Calculated properties

With DFT-PBEsol, we obtain for the point defect F_O (site 2 of 2) in rhombohedral Zr2BiLiO6 [R3, #146] (16.7% F) a calculated widest gap near the Fermi level of 2.004 eV and a calculated gap between filled and empty levels of 0.000 eV.

Calculations on tetragonal AgAu2Mn [I-4m2, #119] with DFT (LDA) yield a volume of 16 Å³ per atom.

Calculations on orthorhombic Cd3MgTe2Se2 [Cmm2, #35] with LDA (VWN) yield a mean electron effective mass of 0.07 electron masses.

Calculations on the (110) surface plane of tetragonal Cu5Rh [P4/mmm, #123] (11.0 Å film) with r2SCAN+SOC yield a density of states within about 0.2 eV of the Fermi level of 0.716 states/eV per atom.

With r2SCAN+rVV10, we obtain for a neutral Pt-on-Se antisite in HfPtS2Se2 [P-3m1] (24-atom cell) a calculated widest gap near the Fermi level of 0.541 eV and a calculated gap between filled and empty levels of 0.541 eV.

Calculations on HfZrI2Br2Cl2 [C2] with rev-vdW-DF2 (remark: doubtful) yield a density of states within about 0.4 eV of the Fermi level of 0.556 states/eV per atom.

With DFT-PBEsol, we obtain for the (100) surface plane of monoclinic AlAg2 [C2/c, #15] (3.5 Å film) a density of states within about 0.2 eV of the Fermi level of 0.505 states/eV per atom.

Calculations on rhombohedral AgW6 [R-3, #148] with vdW-DF-cx (remark: doubtful: it includes the strain energy of another functional's geometry) yield a formation energy of 0.3 eV per atom.

With SG4, we obtain for the point defect Se_S^× in monoclinic Y4N2S2Se [C2/m, #12] (27-atom cell, from the pure elements) (remark: doubtful: it includes the strain energy of another functional's geometry) a formation energy of 0.3 eV.

Calculations on the point defect As_Se (next to 1 V and 2 Zr) in monoclinic VZrSe4 [P2/m, #10] (12.5% As) with HSE06+D3(BJ) yield a net spin moment of the cell of 1.984 μB and a largest spin moment on one atom of 1.750 μB.

Calculations on the (10-11) surface plane of trigonal Mg2SrAs2 [P-3m1, #164] (16.9 Å film) with PET-OMAD-S (machine-learned potential) yield a surface energy of 0.5 J/m².

With DFT-HSE06, we obtain for a (100) film of NiYSiN (about 7 Å thick (on the ordered crystal's own axes), with Cu for the outermost Ni) (remark: doubtful) a net magnetic moment of 0.1 μB per atom.

With DFT-PBEsol, we obtain for trigonal MgBaO2 [P3121, #152] a shear modulus (Hill average) of 40.16 GPa, a Young's modulus (Hill average) of 104.2 GPa, an elastic constant C11 of 141.4 GPa, an elastic constant C12 of 65.64 GPa, an elastic constant C13 of 55.41 GPa and an elastic constant C33 of 135.6 GPa.

With PBEsol+DMFT, we obtain for the point defect V_Mn^× (site 1 of 2) in rhombohedral Mn4GeS8 [R-3m, #166] (26-atom cell) a largest lasting moment of a d shell in the paramagnet of 3.976 μB and a largest instantaneous moment of a d shell of 4.091 μB.

Calculations on rhombohedral CrMgO3 [R-3, #148] with DFT-PBEsol yield a bulk modulus of 175 GPa.

Calculations on the (100) surface plane of tetragonal Cu2Pd5Ti [I4/mmm, #139] (9.8 Å film) with DFT-HSE06 yield a density of states within about 0.2 eV of the Fermi level of 0.240 states/eV per atom.

Calculations on the (100) surface plane of tetragonal ordered MgS0.8Se0.2 [I4/mmm, #139] (3.7 Å film) with DFT-r2SCAN yield an electron affinity of 3.0 eV.

As measured, YTaO4 (P2/c) has a volume of 12.21 Å³/atom (diffraction). Calculations on T-YTaO4 [I41/a] with DFT-r2SCAN yield a volume of 12 Å³ per atom.

Calculations on a neutral Ba vacancy in BaMgPdZn [R3m] (32-atom cell, from the pure elements) with DFT-HSE06 (remark: doubtful: it includes the strain energy of another functional's geometry) yield a formation energy of 2.2 eV.

Calculations on the (100) surface plane of orthorhombic ordered Cd0.6Hg0.4Te [Imm2, #44] (6.9 Å film) with DFT-HSE06 yield a calculated smallest direct gap of 1.860 eV.

With DFT-HSE06, we obtain for tetragonal PdK3H5 [P4/mbm, #127] a calculated widest gap near the Fermi level of 4.154 eV and a calculated gap between filled and empty levels of 4.154 eV.

Calculations on cubic PdRhY2 [Fm-3m, #225] with DFT-PBEsol yield a volume of 20 Å³ per atom.

With HSEsol, we obtain for CoAgCu [C2/m] a calculated band gap of 0.0 eV.

Calculations on Si substituting for Ga (next to 1 P and 3 Sb) in InGa4P2Sb3 [Cm] (1 in 12) with DFT-PBEsol yield a density of states within about 0.4 eV of the Fermi level of 0.180 states/eV per atom.

Calculations on the point defect Si_Co (next to 3 B) in Cr23C6-type Co23B6 (1 in 23) with DFT-PBEsol yield a density of states within about 0.4 eV of the Fermi level of 1.083 states/eV per atom, a spin polarisation near the Fermi level of -46.51 %, a net spin moment of the cell of 24.23 μB and a largest spin moment on one atom of 1.986 μB.

Calculations on tetragonal Zn2AuTi [P4/mmm, #123] with SOGGA yield a calculated band gap of 0.0 eV.

Calculations on the (100) surface plane of tetragonal Ag2MgSiS4 [I-42m, #121] (8.2 Å film) with r2SCAN+D3(BJ) yield a surface energy of 1.1 J/m².

With rev-vdW-DF2, we obtain for the point defect Re_Cu in cubic AlCu2Ti [Fm-3m, #225] (1 in 16) (remark: doubtful: it includes the strain energy of another functional's geometry) a substitution energy of 0.3 eV.

Calculations on CuSn4 [Ccce] with SOGGA yield a formation energy of -0.1 eV per atom.

With DFT-r2SCAN, we obtain for tetragonal VTaSi2AsP [P4mm, #99] a lattice constant a of 3.411 Å, a lattice constant c of 7.577 Å, a density of 7.420 g/cm³, a mean distance to the nearest neighbour of 2.528 Å, a mean distance from As to its 9 nearest neighbours of 2.761 Å and a mean distance from P to its 9 nearest neighbours of 2.751 Å.

Calculations on the point defect Al_Sc^× (site 1 of 2) in monoclinic AlGaSc2N4 [Pm, #6] (32-atom cell, from the pure elements) with DFT-r2SCAN yield a formation energy of 0.7 eV.

Calculations on monoclinic CoMn2O6 [C2/m, #12] with r2SCAN+D3(BJ) (remark: not the ground state) yield a net magnetic moment of 0.8 μB per atom.